First-principles data

| formula | symmetry | case | theory | result | measured |
|---|---|---|---|---|---|
| LiNb8O10 | I41/amd | - | r²SCANh | D_calc 6.47 g/cc; signed distance to the hull of all other phases (positive above) 96 meV per atom | - |
| YbFe6Ge6 | P6/mmm | - | r2SCAN | calculated electronic band gap 0.00 eV | - |
| monoclinic (C₅H₆N₅)₂Cl₂·H₂O | P2/c, monoclinic | - | the Bethe-Salpeter equation (on r²SCAN's bands) | BSE-calculated electron–hole binding energy of the lowest-lying spin-singlet exciton 1.490 eV; exciton singlet–triplet splitting 1240.7 meV; oscillator strength of the first bright exciton along its strongest polarization direction 1.5 per nm³; total oscillator strength of the lowest bright exciton 0.49 per nm³; energy of the first non-dark singlet exciton relative to the lowest singlet 0.000 meV; energy offset ΔE of the lowest optically bright exciton from the lowest singlet state 0.000 meV | - |
| orthorhombic NbLa₃O₇ | Cmcm, orthorhombic | - | HSE06 | mean atomic volume 14.9 Å³ per atom | volume = 15.01 Å³/atom (diffraction) |
| Y2BC2 | I4/mmm | - | a learned potential, harmonic, on a structure that the potential relaxed and DFT didn't | frequency of the softest zone-centre optic mode with a machine-learning interatomic potential (negative when imaginary) 144 cm⁻¹; highest Γ-point phonon frequency without LO-TO splitting (machine-learning potential) 1267 cm⁻¹; lowest phonon frequency at cell-doubling wavevectors from a machine-learning potential (negative if imaginary) 32 cm⁻¹; imaginary soft-mode frequency from an ML potential (most negative value, 0 if none) 0 cm⁻¹; highest phonon wavenumber calculated with a machine-learning force field 1285 cm⁻¹; MLIP-predicted mean phonon wavenumber 404 cm⁻¹ | - |
| tetragonal yttrium palladium borocarbide | I4/mmm, tetragonal | - | r2SCAN | root-mean-square Fermi speed ⟨v_F²⟩^(1/2) 4.97 10⁵ m/s; plasma frequency along the a axis 4.89 eV; plasma energy along the b direction 4.89 eV; ħω_p,c 5.11 eV | - |
| orthorhombic FeCrAs₂ | Pnnm, orthorhombic | - | r2SCAN | formation energy per atom -0.21 eV/atom | - |
| monoclinic K₃SiTe₃ | C2/m, monoclinic | - | strained cells' levels (r²SCAN, without spin-orbit coupling) | conduction-band deformation potential 0.4 eV | - |
| tetragonal RuSrO₄ | I4₁/a, tetragonal | bands: r2scan | constrained RPA (on r²SCAN's bands without spin) | on-site Coulomb repulsion U in the frontier d bands from constrained RPA 3.3 eV; intra-atomic exchange parameter J_cRPA for the frontier d states 0.22 eV; U/W (cRPA, frontier d bands) 4.07; energy cost of moving an electron between two ions divided by the hopping broadening of its orbitals 5.47 | - |
| monoclinic SnRuMn | C2/m, monoclinic | - | r2SCAN | mean atomic volume 16.1 Å³ per atom | - |
| tetragonal TlTaTi₂ | P4/mmm, tetragonal | - | r2SCAN | largest site-resolved magnetic moment 0.53 μB; spontaneous magnetization 0.00 T; absolute value of the spin polarization at E_F 0.00 %; magnetic energy difference ΔE = E_other − E_FM (lowest-energy other order) -5 meV per magnetic atom | - |
| trigonal MoSc₂O₆ | P321, trigonal | - | r2SCAN | calculated electronic band gap 2.68 eV | - |
| tetragonal WTiO₄ | I4₁/amd, tetragonal | - | r²SCAN+U | calculated minimum direct energy gap 1.39 eV; calculated E_gap with SO coupling 1.30 eV | - |
| tetragonal Sn₂MnO₆ | P4₂/mnm, tetragonal | - | r2SCAN | calculated E_P at the smallest direct gap 0.00 eV | - |
| trigonal Hf₃ScN₂ | P3̄m1, trigonal | - | r2SCAN | shear modulus 73 GPa; Young's modulus of elasticity 190 GPa | - |
| trigonal Mn₂SrF₆ | P3̄1m, trigonal | - | r²SCAN+U | shear modulus 23 GPa; Young's modulus of elasticity 62 GPa | - |
| monoclinic PaCF | C2/m, monoclinic | - | HSE06 | calculated electronic band gap 0.00 eV | - |
| antiperovskite InLa₃C | - | - | PBEsol | shear modulus 36 GPa; Young's modulus of elasticity 90 GPa | - |
| chalcopyrite cadmium germanium phosphide | - | - | HSE06 | calculated minimum direct energy gap 1.68 eV; D_calc 4.56 g/cc; signed distance to the hull of all other phases (positive above) -13 meV per atom | band gap = 1.72 eV (chalcopyrite, 300 K, direct, undoped), density = 4.48 g/cm³ (chalcopyrite) |
| Sr2CoTeO6 | P21/c | - | r²SCAN+U | formation energy per atom -2.24 eV/atom | - |
| monoclinic BiBa₆P₃ | P2₁/m, monoclinic | - | HSE06 | calculated minimum direct energy gap 0.97 eV | - |
| RbOH·H2O | Cmc21 | - | optB86b-vdW | net magnetization 0.00 μB per atom | - |
| monoclinic ordered ZnGeAs₀.₅P₁.₅ | C2, monoclinic | - | r2SCAN | r2SCAN-BTE phonon thermal conductivity at room temperature, maximised over all directions 30.85 W/m-K | - |
| defect chalcopyrite Hg2SnSe4 | I-4 | - | r2SCAN | lattice thermal conductivity κ_a at room temperature from r2SCAN BTE calculations 1.02 W/m-K; component of the lattice thermal conductivity tensor along b at room temperature (DFT-r2SCAN, BTE) 1.02 W/m-K; κ_L along c at room temperature (r2SCAN-BTE) 0.81 W/m-K; MFP below which phonons contribute 50% of κ_lat at room temperature (r²SCAN, BTE) 57.2 nm; direction-averaged phonon thermal conductivity of the isotopically pure crystal at room temperature from the Boltzmann transport equation with r2SCAN 0.96 W/m-K; fractional four-phonon contribution to the inverse lifetime of heat-carrying phonons at room temperature from Boltzmann transport theory at the r2SCAN level 20.4 % | - |
| HgSn3SbAs | P21/m | (101) surface | r²SCAN+rVV10 | work function φ 4.46 eV | - |
| Ca2LaRuO6 | Pc | - | r2SCAN | calculated electronic band gap 1.54 eV | - |
| cubic ordered Mg₀.₇₅Zn₀.₂₅O | Pm3̄m, cubic | - | DD-r²SCANH with spin-orbit coupling | calculated electronic band gap 5.94 eV | - |
| monoclinic TiCr₂Se₄ | C2/m, monoclinic | - | r2SCAN | formation energy per atom -1.01 eV/atom | - |
| Fe2CoPt4Cu | P4mm | - | r2SCAN | net magnetization 1.22 μB per atom | - |
| monoclinic Ta₂Zr₄C₅ | C2/m, monoclinic | - | linear response in r²SCAN | EPC constant λ 0.33 | - |
| ZnBeSe2 | I-42d | - | AMSET without the carriers' screening of phonons (r²SCAN's bands fitted to HSE06's, with spin-orbit coupling) | μ_n at 900 K from AMSET 26 cm²/(V s); maximum n-type power factor at 900 K (AMSET) 21.9 μW/(cm K²); S (AMSET, n_e = 10¹⁹ cm⁻³, T = 900 K) -397 μV/K; peak n-type ZT at 900 K with an assumed lattice thermal conductivity 0.87; μ_e (AMSET, 900 K, second-best axis) 30 cm²/(V s); Fröhlich scattering rate for electrons in the pristine material at 900 K 159.0 per ps | - |
| ceria (CeO₂) | Fm3̄m, cubic | - | HSE06 | formation energy per atom -3.47 eV/atom | formation enthalpy = -1088.7 kJ/mol (cerianite, 298.15 K) |